Simulation summary

DFT-HSE06 gives Br₂Cs₂F₄Te (No. 139) an elastic modulus C44 of 2.19 GPa, a Γ-point frequency of the computational cell's topmost phonon branch of 484.9 cm-1, a Poisson's ratio (Voigt–Reuss–Hill average) of 0.364, a polycrystalline longitudinal elastic wave velocity v_l of 2.096 km/s, a transverse wave speed c_T in a polycrystalline solid of 0.970 km/s and a Debye characteristic temperature from elastic data of 101.8 K.

mTASK gives Au₂Zn (No. 139) a calculated band gap of 0.00 eV.

r2SCAN+D3(BJ)-ATM gives Br₂Li₄O (No. 139) a mean atomic volume of 14.6 Å3/atom.

DFT-HSE06 gives CuOScTe (No. 129) a calculated direct band gap of 1.958 eV.

PET-OMat-S (machine-learned potential) gives Ba₃Cr₂S₆ (No. 139) a mean atomic volume of 25.6 Å3/atom.

DFT-PBEsol predicts that HfNb2Al (P4/mmm) has a product of resistivity and electron mean free path, averaged over directions of 10.42 10⁻¹⁶ Ω m², a ρ_0λ within the basal plane of 11.10 10⁻¹⁶ Ω m², a c-axis resistivity–mean free path product of 9.293 10⁻¹⁶ Ω m² and a Poisson's ratio (Voigt–Reuss–Hill average) of 0.312.

r2SCAN+rVV10 predicts that SnTe (No. 62) has a calculated band gap of 0.31 eV. In the lab, SnTe (rock-salt, Fm-3m) shows a band gap of 0.3 eV (0 K, direct).

DFT-HSE06 gives C₅Si₄Ti (No. 82) a calculated band gap of 2.71 eV.

DFT-HSE06 gives Al₄SrY (No. 216) an electronic DOS in a window of about ±0.2 eV centered on the Fermi energy of 0.466 states/eV per atom.

DFT-r2SCAN gives Sc4LiMg (P-1) a calculated band gap of 0.00 eV.

DFT-PBEsol gives As₂CaCoRu (No. 119) a lowest zone-center optical phonon frequency (negative if imaginary) of 132.4 cm-1, a phonon-limited in-plane resistivity ρ_ab at 300 K of 67.09 micro-ohm cm, a phonon-limited resistivity along the c axis at 300 K of 32.81 micro-ohm cm, an electron-phonon coupling constant λ of 0.783 and an electronic mean free path at T = 300 K of 3.452 nm.

PET-OMAD-S (machine-learned potential) predicts that Cl₆CsLiTe (No. 149) has a mean atomic volume of 32.4 Å3/atom.

DD-RSH-CAM gives As₂NaO₇Y (No. 5) a calculated band gap of 8.33 eV.

DFT-HSE06 gives Ba5Se4Te (Immm) a calculated band gap of 2.50 eV.

DFT-r2SCAN predicts that Hf₂Ni₂Sn (No. 65) has a mass density of 11.46 g cm⁻³, an average distance from each atom to its closest neighbor of 2.555 angstrom, an a-axis length of 4.003 angstrom, a b lattice parameter of 13.07 angstrom, a unit-cell edge length c of 3.286 angstrom and a mean Hf-site bond distance (CN = 6) of 2.670 angstrom.

DFT-r2SCAN predicts that CaSiZn (No. 12) (using the CaZnAl cell parameters) has an electron-phonon coupling constant λ of 0.399 and an electronic mean free path at T = 300 K of 7.056 nm.

PBEsol+D3 predicts that AlIn₃Te₆ (No. 146) has a mean atomic volume of 29.7 Å3/atom.

OFR2 gives HfZn₇ (No. 225) a mean atomic volume of 15.4 Å3/atom.

DFT-r2SCAN predicts that LuO₈ScTa₂ (No. 119) has an electron band mass of 1.22 m0.

PET-OMAD-S (machine-learned potential) gives NbRu₅ (No. 189) a lowest zone-center optical phonon frequency (negative if imaginary) of 162.0 cm-1.

SCAN+rVV10 predicts that Cu₂S₂Se₂SnZn (No. 5) (remark: doubtful: the gap is so narrow that the bands may be crossed or inverted) has a calculated band gap of 0.07 eV.

vdW-DF3-opt2 predicts that Sc2Se3 (Fddd) (remark: doubtful: it includes the strain energy of another functional's geometry) has an enthalpy of formation of -1.76 eV per atom.

DFT-r2SCAN predicts that K2Ag2TiSe4 (C222) has a lowest zone-center optical phonon frequency (negative if imaginary) of 27.81 cm-1, an average ε_∞ of 5.068 and a static refractive index n(0) averaged over directions of 2.251.

r2SCAN+D3(BJ)-ATM predicts that delafossite CuO₂Sc (No. 166) (-1.6% [11̄00] uniaxial strain) has a static relative permittivity of 12.2.

PET-OMAD-S (machine-learned potential) predicts that AuCMo₂ (No. 160) has an enthalpy of formation of -0.07 eV per atom.

DFT-r2SCAN gives TaTiSi2 (Amm2) (on the lattice of ZrTiSi2) a room-temperature resistivity of 38.9 micro-ohm cm.

SCAN gives Nb₂PdZr₂ (No. 139) a mean atomic volume of 18.9 Å3/atom.

DFT-HSE06 predicts that BaCuFeO₅Y (No. 99) (-1% [001] uniaxial strain) (remark: not the ground state) has a magnetic moment of 0.67 μB per atom.

DFT-r2SCAN predicts that Rh₃SrZn₂ (No. 191) has a calculated band gap of 0.00 eV.

MACE-MPA-0 (machine-learned potential) gives Pt₃Ta (No. 221) a lowest zone-center optical phonon frequency (negative if imaginary) of 85.89 cm-1.

B3PW91 gives Cu3PS4 (Pmn21) (+0.8% biaxial strain in the (001) plane) a calculated direct band gap of 2.639 eV.

MS-PBEl predicts that rutile O₂Sn (No. 136) has a mean atomic volume of 12.4 Å3/atom. When O2Sn (P42/mnm) is measured, the volume is 11.92 Å³/atom (diffraction).